Computed values

At the r2SCAN meta-GGA level, monoclinic CdPO2Cl (P21/m) shows a volume of 16 Å³ per atom.
According to optB88-vdW, tetragonal MgBi2O6 (P42/mnm) ([001] axis strained uniaxially by +2%) has a volume of 14 Å³ per atom.
At the r2SCAN meta-GGA level, tetragonal In4GeS3 (I4/mmm) ([100] axis strained uniaxially by +1%) shows a volume of 22 Å³ per atom.
According to vdW-DF-cx, trigonal LiSrZnF6 (P312) has a volume of 14 Å³ per atom.
At the r²SCAN+D3(BJ)-ATM level, tetragonal AlB4N5 (I-4m2) (at p = 10 GPa) shows a volume of 6 Å³ per atom.
According to r2SCAN meta-GGA, trigonal Cd3Se2Te (P3m1) has a volume of 31 Å³ per atom.
At the DFT-LDA level, cubic MgYPdRh (F-43m) shows a volume of 17 Å³ per atom.
At the r2SCAN meta-GGA level, Cu4TiTe2S2 (Fmm2) shows a volume of 20 Å³ per atom.
At the r²SCAN+D4 level, BaCaOS (P63mc) shows a volume of 26 Å³ per atom.
At the r2SCAN meta-GGA level, monoclinic BaCuAuF6 (C2) shows a volume of 16 Å³ per atom.
At the HISS level, monoclinic Sc4TiVNi6 (C2/m) (at p = 15 GPa) shows a volume of 13 Å³ per atom.
At the GGA-PBEsol level, rhombohedral ordered Ga0.25Al0.75As0.25Sb0.75 (R3m) ([1-100] axis strained uniaxially by +3%) shows a volume of 28 Å³ per atom.
According to r2SCAN meta-GGA, AsSO3F (P21/m) has a volume of 16 Å³ per atom.
At the DFT-LDA level, tetragonal AgCu2SbTe4 (I-42m) shows a volume of 29 Å³ per atom.
At the r2SCAN meta-GGA level, BaLa2ZnS5 (I4/mcm) shows a volume of 24 Å³ per atom. Experimentally, it has a volume of 24.20 Å³/atom (diffraction).
According to PET-MAD-S 1.6 (machine-learned potential), Na2GaI3 (Immm) has a volume of 34 Å³ per atom.
According to r²SCAN+SOC, orthorhombic Sc4As3S (Cmmm) (ε_biax = -1% in the (001) plane) has a volume of 20 Å³ per atom.
At the DFT-LDA level, HfRh2Zn (Fm-3m) shows a volume of 15 Å³ per atom.
According to r2SCAN meta-GGA, tetragonal Y3AgZn2 (P4/mmm) has a volume of 23 Å³ per atom.
At the HSE06 hybrid DFT level, rhombohedral CuYTe2 (R3m) shows a volume of 35 Å³ per atom.
At the PET-OMAD-S (machine-learned potential) level, tetragonal ordered HgGe0.5Si0.5Bi2 (I-4) shows a volume of 34 Å³ per atom.
At the r²SCAN+rVV10+SOC level, monoclinic Mg2SnPbS2Se2 (Cm) ([001] axis strained uniaxially by -2%) shows a volume of 23 Å³ per atom.
According to r2SCAN meta-GGA, orthorhombic BaO2 (Cmcm) has a volume of 20 Å³ per atom. Measurements on BaO2 (I4/mmm) find a volume of 16.33 Å³/atom (diffraction).
According to r2SCAN meta-GGA, triclinic AgMnInS3 (P1) has a volume of 24 Å³ per atom.
At the r2SCAN meta-GGA level, chalcopyrite CuBSe2 ([110] axis strained uniaxially by +1.5%) shows a volume of 17 Å³ per atom.
According to PBE0, BaSrLaRuO6 (R3) (remark: not the ground state) has a volume of 15 Å³ per atom.
At the PET-OMAD-S (machine-learned potential) level, tetragonal Cd4SnS5 (I4/mmm) shows a volume of 20 Å³ per atom.
At the GGA-PBEsol level, tetragonal ordered Zr0.5Ti0.5NiCuIn (P-4m2) shows a volume of 15 Å³ per atom.
At the GFN1-xTB (tight binding) level, Sn2Si7C (R3m) (+1.5% biaxial strain in the (0001) plane) shows a volume of 22 Å³ per atom.
At the PET-MAD-S 1.6 (machine-learned potential) level, rhombohedral ordered Ga0.75Al0.25P0.5As0.5 (R3m) (ε_biax = +1% in the (11-20) plane) shows a volume of 22 Å³ per atom.
According to HSE06 hybrid DFT, tetragonal RbCsMgBrCl3 (I4mm) has a volume of 32 Å³ per atom.
According to PET-OMAD-S (machine-learned potential), monoclinic NbOsRh2 (C2/m) has a volume of 14 Å³ per atom.